| Compound | Space group | System | Method | Remark | Result | measured |
|---|---|---|---|---|---|---|
| MgCdZn2O4 | P4/mmm | - | LDA | - | V/N 10.3 Å3/atom | - |
| TaNbO5 | C2/m | - | SevenNet-l3i5+D3(BJ) (machine-learned potential) | - | V/N 14.2 Å3/atom | - |
| scheelite-type calcium selenate | - | on the lattice of CaMoO4 | r²SCAN | - | lowest ω_opt(Γ) (< 0 if imaginary) 147.3 cm^-1 | - |
| δ3-molybdenum mononitride | - | at 10 GPa | PBE | - | V/N 9.8 Å3/atom | MoN (P63mc) at ambient pressure: volume = 10.01 Å³/atom (diffraction) |
| NbTaCN | No. 156 | - | PET-OMAD-S (machine-learned potential) | - | lowest ω_opt(Γ) (< 0 if imaginary) 103.0 cm^-1 | - |
| beta-Si3N4 | P63/m | - | PBE+D3(BJ) | - | V/N 10.4 Å3/atom | volume = 10.39 Å³/atom (150 K, diffraction) |
| NbTa2HfO8 | No. 44 | +1.6% biaxial strain in the (100) plane | r²SCAN | - | longest Nb–neighbour distance in the first coordination sphere 2.230 Å; (100) out-of-plane strain -0.907 % | - |
| InYN2 | No. 129 | +1.5% biaxial strain in the (001) plane | r²SCAN | doubtful | total (electronic + ionic) dielectric constant 139.2 | - |
| CoAs2 (cobalt diarsenide) | No. 58 | - | LDA | - | V/N 15.0 Å3/atom | CoAs2 (P21/c): volume = 15.42 Å³/atom (diffraction) |
| Zr2GeSiS2 | No. 115 | +1.6% biaxial strain in the (001) plane, other dimensions held | PET-OMat-S (machine-learned potential) | without LO-TO splitting | ω_max(Γ) 296 cm^-1 | - |
| Cd2AgRh | No. 225 | - | PBE | - | electronic DOS in a window of about ±0.2 eV centered on the Fermi energy 0.474 states/eV per atom; ⟨vF⟩ 7.015 10⁵ m/s; directionally averaged bare plasma frequency 6.330 eV; ρ × λ (directional average) 9.837 10⁻¹⁶ Ω m² | - |
| YGaIn2N4 | No. 6 | - | LDA | - | directionally averaged hole effective mass (harmonic mean) 1.952 m₀ | - |
| AlW6SiC4 | No. 187 | -2% uniaxial strain along [1-100] | PBE | - | electronic DOS in a window of about ±0.4 eV centered on the Fermi energy 0.620 states/eV per atom | - |
| W3MoO12 | P4/mmm | - | PBE | - | calculated minimum direct band gap 0.248 eV | - |
| InAl5Sb6 | No. 157 | +2% biaxial strain in the (0001) plane, other dimensions held | LDA | - | calculated minimum direct band gap 0.613 eV | - |
| BN | F-43m | -2.4% biaxial strain in the (001) plane, other dimensions held | PBE | without LO-TO splitting | ω_max(Γ) 1093 cm^-1 | unstrained BN (zinc blende, F-43m): highest zone-centre phonon = 1055 cm⁻¹ (UV Raman) |
| MgSnO3 (magnesium metastannate) | No. 12 | on the lattice of CdSnO3 | rSCAN | - | calculated minimum direct band gap 1.949 eV | - |
| Ni3Mo | No. 59 | - | LDA | - | V/N 11.2 Å3/atom | volume = 11.90 Å³/atom (diffraction) |
| ZnHgSe2 | No. 160 | - | MS2 | doubtful: the gap is so narrow that the bands may be crossed or inverted | calculated minimum direct band gap 0.060 eV | - |
| ZnCdCl4 | No. 82 | -1.5% biaxial strain in the (100) plane | PBEsol | - | directionally averaged hole effective mass (harmonic mean) 1.139 m₀ | - |
| tetragonal PbTiO3 | P4mm | +2.4% biaxial strain in the (001) plane | r²SCAN+rVV10 | - | E(ε) − E(0) 10.55 meV per atom; mean in-plane stress (negative in compression) 5.957 GPa | - |
| MoWSn2Se8 | No. 44 | -1.2% uniaxial strain along [001] | SCAN | - | electronic DOS in a window of about ±0.4 eV centered on the Fermi energy 0.203 states/eV per atom | - |
| Ti4NbZr3Si8 | No. 25 | +0.8% biaxial strain in the (001) plane | PBE | - | electronic DOS in a window of about ±0.4 eV centered on the Fermi energy 0.580 states/eV per atom; E(ε) − E(0) 1.478 meV per atom; mean in-plane stress (negative in compression) 1.827 GPa | - |
| Ta2O5 (tantala) | No. 139 | at 2 GPa | r²SCAN | - | lattice parameter a 5.250 Å; c 9.474 Å; theoretical density 5.621 g/cc; mean nearest-neighbour (NN) spacing 1.902 Å | Ta2O5 (tantite) at ambient pressure: density = 8.45 g/cm³ (calculated from X-ray cell) |